First-principles data

According to r2SCAN meta-GGA, K2O (potassium oxide) (P4_2/mnm) has an electronic permittivity by r2SCAN of 3.12. According to r2SCAN meta-GGA, KCN (potassium cyanide) (P4mm) has an electronic permittivity by r2SCAN of 2.18. According to r2SCAN meta-GGA, Ca3AlAs3 (Pnma) has an electronic permittivity by r2SCAN of 8.44. According to r2SCAN meta-GGA, SrCO3 (strontium carbonate) (P-62c) has an electronic permittivity by r2SCAN of 2.43. According to r2SCAN meta-GGA, chalcopyrite copper gallium diselenide has an electronic permittivity by r2SCAN of 9.45. In the lab, it shows an electronic permittivity of 7.3 (chalcopyrite, from refractive index squared). According to r2SCAN meta-GGA, AlF3 (aluminum fluoride) (P6_322) has an electronic permittivity by r2SCAN of 2.04. According to r2SCAN meta-GGA, MgSe (magnesium selenide) (P4_2/mnm) has an electronic permittivity by r2SCAN of 4.07. In the lab, MgSe (rock-salt, Fm-3m) shows an electronic permittivity of 5.95. According to r2SCAN meta-GGA, TeO3 (Fddd) has an electronic permittivity by r2SCAN of 3.36. At the r2SCAN meta-GGA level, AlPO4 (Cc) shows an electronic permittivity by r2SCAN of 2.08. Experimentally, AlPO4 (P3221) has an electronic permittivity of 2.32 (in the basal plane, optical value quoted from Weber's handbook). According to r2SCAN meta-GGA, MgHgTe2 (I-42d) has an electronic permittivity by r2SCAN of 7.62. At the r2SCAN meta-GGA level, Ag4O(SeO4) (I-4) shows an electronic permittivity by r2SCAN of 5.20. According to r2SCAN meta-GGA, BaW2O7 (C2/c) has an electronic permittivity by r2SCAN of 4.53.